| Formula | Symmetry | Case | Theory | Remark | Result | expt. |
|---|---|---|---|---|---|---|
| Te3SeO8 | Pm | - | r2SCAN+D3(BJ) | - | volume 15 Å³/atom | Te3SeO8 (P-1): volume = 14.64 Å³/atom (diffraction) |
| YLu3Zn2In2 | P-4m2 | - | DFT (PBEsol) | - | density 8.957 g/cm³; mean distance to the nearest neighbour 3.070 Å; lattice constant a 5.035 Å; lattice constant c 7.123 Å; mean distance from Y to its 8 nearest neighbours 3.107 Å; mean distance from Lu to its 8 nearest neighbours 3.076 Å | - |
| LuAgSe2 | P2/m | - | r2SCAN meta-GGA | - | hole mass (harmonic mean over directions) 0.324 m_e | - |
| CaTiSnO5 | C2/c | - | r2SCAN+D3(BJ)-ATM | - | energy of formation -2.7 eV/atom | - |
| In3Ga3AlSb7 | R3m | - | r2SCAN meta-GGA | - | energy of formation -0.2 eV/atom | - |
| Sc2SeP | R-3m | - | HISS | without LO-TO splitting | top optical phonon 361 cm-1 | - |
| InB2N2P | I-4m2 | - | PET-OMAD-S (machine-learned potential) | - | volume 11 Å³/atom | - |
| K5CuO4 | C2/m | - | r2SCAN-L | - | calculated band gap 0.9 eV | - |
| AlBN2 | P3m1 | +4.5% shear deformation between [11-20] and [1-100] | DFT (PBEsol) | - | energy relative to the unstrained cell 6.930 meV/atom; shear stress 5.857 GPa | - |
| VCo3Al2 | P4/mmm | on the lattice of VCo3Ga2 | HSE06 hybrid DFT | - | calculated band gap 0.0 eV | - |
| BaCa2Y | P4/mmm | - | r2SCAN+SOC | - | density of states within about 0.2 eV of the Fermi level 1.325 states/eV per atom; mean Fermi velocity 1.740 10⁵ m/s | - |
| CdSn2I6 | C2/m | - | rVV10 | - | bulk modulus 18 GPa | - |
| LaCo2GeSi | I4mm | - | r2SCAN meta-GGA | - | energy of formation -0.6 eV/atom | - |
| Ba2Pd | I4/mmm | - | MACE-MPA-0 (machine-learned potential) | - | shear modulus (Hill average) 7.97 GPa; Young's modulus (Hill average) 20.55 GPa; elastic constant C11 45.96 GPa; elastic constant C12 6.48 GPa; elastic constant C13 5.89 GPa; elastic constant C33 24.16 GPa | - |
| YAuZn2Ga | I-4m2 | - | r2SCAN meta-GGA | - | bulk modulus 96 GPa | - |
| YAuOSe | P4/nmm | - | DFT (PBEsol) | - | lowest optical phonon at the zone centre (negative if imaginary) -73.73 cm⁻¹ | - |
| Ag3Au5 | Amm2 | - | PET-OMAD-S (machine-learned potential) | - | shear modulus (Hill average) 33.06 GPa; Young's modulus (Hill average) 91.96 GPa; highest zone-centre vibration of the computed cell 161.6 cm⁻¹; energy of mixing from Au and Ag in the P63/mmc structure -46.07 meV/atom; Poisson's ratio (Hill average) 0.391; longitudinal speed of sound in a polycrystal 3.379 km/s | - |
| Sr6S5Se | C2/m | (001) biaxial strain, ε = +0.75% | DFT (PBEsol) | - | volume 27 Å³/atom | - |
| Y2Sc2AlN5 | R3m | - | DFT (PBEsol) | - | shear modulus (Hill average) 124.5 GPa; Young's modulus (Hill average) 308.1 GPa; elastic constant C11 359.1 GPa; elastic constant C12 124.5 GPa; elastic constant C13 97.26 GPa; elastic constant C33 405.1 GPa | - |
| ordered Sc0.5Ga0.5N | Cm | ε_[010] = -1%, uniaxial | r2SCAN meta-GGA | - | energy relative to the unstrained cell 0.778 meV/atom; uniaxial stress, positive in tension -2.043 GPa | - |
| Ca6Mg2N | Fm-3m | - | DFT (PBEsol) | - | volume 30 Å³/atom | - |
| CsNa2Sb | R-3m | - | DFT (PBEsol) | - | mean electron mass 0.09 m_e | - |
| Hf3NbCN3 | P3m1 | - | r2SCAN meta-GGA | - | volume 12 Å³/atom | - |
| In3Al2Bi2 | C2/m | - | DFT (PBEsol) | - | energy of formation 0.1 eV/atom | - |
| alpha-calcium fluoride | - | +2.25% shear deformation between [001] and [110] | HSE06 hybrid DFT | - | calculated band gap 9.4 eV | unstrained CaF2 (Fm-3m): band gap = 12.1 eV |
| SrRh2B2N | I4/mmm | - | DFT (PBEsol) | - | bulk modulus 191 GPa | - |
| TiMoCu | P4/nmm | (100) biaxial strain, ε = +1.5% | r2SCAN meta-GGA | - | density of states within about 0.2 eV of the Fermi level 0.494 states/eV per atom; Drude plasma energy (mean over directions) 4.497 eV; resistivity times mean free path, ρλ (mean over directions) 12.01 10⁻¹⁶ Ω m²; energy relative to the unstrained cell 6.637 meV/atom; mean in-plane stress, positive in tension 4.644 GPa | - |
| KGaGeSeS3 | P1 | - | PBEsol+D3(BJ) | - | energy of formation -0.8 eV/atom | - |
| Sr3ZnO4 | Cmmm | - | PBE0-1/3 | - | calculated smallest direct gap 4.939 eV | - |
| Sr2AgO2I | R-3m | - | G0W0+BSE | - | binding energy of the lowest direct exciton 0.792 eV; energy of the lowest bright exciton 3.853 eV; refractive index at 589 nm with excitons 2.131 | - |
| CuAl5 | C2/m | - | r2SCAN meta-GGA | - | volume 15 Å³/atom | - |
| antifluorite dicalcium stannide | - | uniaxial ε_[001] = +2%, ε_⊥ = 0 | BLYP+D3 | - | energy relative to the unstrained cell 2.591 meV/atom; uniaxial stress, positive in tension 1.180 GPa | - |